Calculated properties

- sodium silver manganese telluride NaAgMnTe2 (space group Cm), at 1.5 gigapascals: GGA-PBEsol magnetization M 0.00 Bohr magnetons per atom
- Co-Au compound CoAu5 (space group P4/mmm), ε_biax = -0.75% in the (001) plane: EAM (force field) strain-induced change in total energy 0.523 meV atom⁻¹, average in-plane stress (tensile positive) -0.721 GPa
- Ge7C (space group Pmm2): OFR2 DOS near EF (about ±0.2 eV) 0.059 states/eV per atom
- corundum-type Mg4Ta2O9 (space group P-3c1), +3% biaxial strain in the (11-20) plane: GGA-PBEsol average volume per atom 11.2 Å³ per atom; vs measured: unstrained Mg4Ta2O9 (P-3c1): volume 10.82 Å³/atom (diffraction)